Calculated properties

With r²SCAN, we obtain for CsTaF6 [Pa-3] (remark: without LO-TO splitting) a top zone-centre optical mode of 686 cm⁻¹.
With HSE, we obtain for orthorhombic arsenic dioxide (AsO<sub>2</sub>) [#62] (remark: without LO-TO splitting) a top zone-centre optical mode of 988 cm⁻¹.
Calculations on monoclinic LiBePdBr<sub>5</sub> [#6] with r2SCAN+rVV10 (remark: without LO-TO splitting) yield a top zone-centre optical mode of 540 cm⁻¹.
Calculations on triclinic K<sub>2</sub>(ClF<sub>4</sub>)(HF<sub>2</sub>) [#2] with HSE (remark: without LO-TO splitting) yield a top zone-centre optical mode of 1339 cm⁻¹.
Calculations on orthorhombic ZrNb<sub>2</sub>O<sub>6</sub>F<sub>2</sub> [#35] with r²SCAN (remark: without LO-TO splitting) yield a top zone-centre optical mode of 949 cm⁻¹.
Calculations on monoclinic lithium sulfate with r²SCAN (remark: without LO-TO splitting) yield a top zone-centre optical mode of 1203 cm⁻¹. Experiment gives it a highest zone-centre phonon of 1194 cm⁻¹ (Raman).
With r2SCAN+rVV10, we obtain for trigonal Ti(SeO<sub>3</sub>)(SeO<sub>4</sub>) [#143] (remark: without LO-TO splitting) a top zone-centre optical mode of 976 cm⁻¹.
Calculations on monoclinic BeThO<sub>3</sub> [#4] with r2SCAN+rVV10 (remark: without LO-TO splitting) yield a top zone-centre optical mode of 1029 cm⁻¹.
With r2SCAN+rVV10, we obtain for Zr2N2Se [P63/mmc] (remark: without LO-TO splitting) a top zone-centre optical mode of 647 cm⁻¹.
Calculations on CdGeN2 [P41212] with r²SCAN (remark: without LO-TO splitting) yield a top zone-centre optical mode of 836 cm⁻¹.
Calculations on rhombohedral potassium borohydride (KBH<sub>4</sub>) [#160] with r²SCAN (remark: without LO-TO splitting) yield a top zone-centre optical mode of 2408 cm⁻¹. In experiments on KBH4 (rock salt type, face-centred cubic, Fm-3m), the highest zone-centre phonon is 2305 cm⁻¹ (powder, Raman spectroscopy).
Calculations on orthorhombic lead aluminate (PbAl<sub>2</sub>O<sub>4</sub>) [#40] with r²SCAN (remark: without LO-TO splitting) yield a top zone-centre optical mode of 892 cm⁻¹.
With r²SCAN, we obtain for monoclinic TiPN<sub>3</sub> [#9] (remark: without LO-TO splitting) a top zone-centre optical mode of 1108 cm⁻¹.
Calculations on tetragonal LiScSe<sub>2</sub> [#141] with r2SCAN+rVV10 (remark: without LO-TO splitting) yield a top zone-centre optical mode of 254 cm⁻¹.
Calculations on orthorhombic Li<sub>3</sub>ClF<sub>6</sub> [#65] with HSE (remark: without LO-TO splitting) yield a top zone-centre optical mode of 718 cm⁻¹.
With r²SCAN, we obtain for cotunnite-type ZrO2 [Pnma] (remark: without LO-TO splitting) a top zone-centre optical mode of 691 cm⁻¹. As measured, ZrO2 (monoclinic, P21/c) has a highest zone-centre phonon of 757 cm⁻¹ (highest Raman-active mode, Raman spectroscopy).